We ran DFT (r2SCAN) on a Ti_Cr center in Zn2Co2Cr [No. 139] (1 out of 5) and found that its lattice constant a is 2.622 Å, its lattice constant c is 17.09 Å, its mean distance from the doped site to its 12 nearest neighbours is 2.554 Å and its change in volume per atom is 1.696 %. When CdHg3ZnTe5 [Cm] is calculated with DFT (r2SCAN), the lattice constant a is 7.935 Å, the lattice constant b is 4.582 Å and the lattice constant c is 18.92 Å. When La2InGa [Fm-3m] is calculated with DFT (r2SCAN), the lattice constant a is 7.745 Å, the density is 6.611 g/cm³, the mean distance to the nearest neighbour is 3.354 Å and the shortest distance between two atoms is 3.354 Å. We ran HSE06+D3 on C3NH5Br [No. 2] and found that its lattice constant a is 4.589 Å, its lattice constant b is 6.065 Å, its lattice constant c is 8.550 Å, its density is 2.075 g/cm³, its mean distance to the nearest neighbour is 1.212 Å and its mean spacing of the layers is 4.390 Å. When it is measured, a = 4.52, b = 6.13, c = 8.88 Å (single crystal, single-crystal X-ray photographs, on the paper's own axes). When SnIrRuMg [No. 216] is calculated with DFT (r2SCAN), the lattice constant a is 6.292 Å, the density is 11.64 g/cm³, the mean distance to the nearest neighbour is 2.724 Å and the shortest distance between two atoms is 2.724 Å. We ran DFT-PBEsol on a Ba_La center (site 2 of 2) in NbLa2NaO6 [No. 146] (1 out of 6) and found that its lattice constant a is 5.826 Å, its lattice constant c is 14.51 Å, its mean distance from the doped site to its 6 nearest neighbours is 2.694 Å and its change in volume per atom is 1.356 %. When HfGe3O8 [No. 12] is calculated with DFT (r2SCAN), the lattice constant a is 8.967 Å, the lattice constant b is 5.972 Å and the lattice constant c is 4.525 Å. When ZnPdY [No. 189] is calculated with DFT (r2SCAN), the lattice constant a is 7.214 Å, the lattice constant c is 3.894 Å, the density is 7.399 g/cm³, the mean distance to the nearest neighbour is 2.764 Å and the shortest distance between two atoms is 2.637 Å. When an Ag_Cu center in rhombohedral CuScO2 (1 out of 7) is calculated with DFT (r2SCAN), the lattice constant a is 3.213 Å, the lattice constant c is 17.24 Å, the mean distance from the doped site to its 2 nearest neighbours is 2.042 Å and the change in volume per atom is 1.075 %. When W3TaN4 [No. 25] is calculated with DFT (r2SCAN), the lattice constant a is 2.873 Å, the lattice constant b is 2.884 Å and the lattice constant c is 9.963 Å. When a Ba_Sr center in PdCoSr2N [No. 123] (1 out of 12) is calculated with DFT (r2SCAN), the lattice constant a is 5.408 Å, the lattice constant c is 3.487 Å, the mean distance from the doped site to its 2 nearest neighbours is 2.795 Å and the change in volume per atom is 1.156 %. We ran DFT (r2SCAN) on a Li_Hg center in HgCd2Se3 [No. 44] (1 out of 5) and found that its lattice constant a is 4.329 Å, its lattice constant b is 12.98 Å, its lattice constant c is 6.098 Å, its mean distance from the doped site to its 4 nearest neighbours is 2.537 Å and its change in volume per atom is -1.756 %.